{"compound": "triclinic La3MnW5ReO24", "space_group": "P1", "method": "r2SCAN", "remark": "the magnetic order is undecided", "net moment [μB per atom]": 0.15}
{"compound": "chalcopyrite silver indium sulfide", "method": "PBE0", "volume [Å³ per atom]": 24.8, "observed": "volume = 24.16 Å³/atom (diffraction)"}
{"compound": "monoclinic PdPtGaAl(100) slab", "space_group": "P2_1", "method": "r2SCAN", "surface energy [J/m²]": 1.31}
{"compound": "rhombohedral Ba6Mg20In3", "space_group": "R-3m", "method": "r2SCAN", "largest atomic moment [μB]": 0.03, "magnetisation [T]": 0.01, "size of the spin polarisation at Fermi level [%]": 3}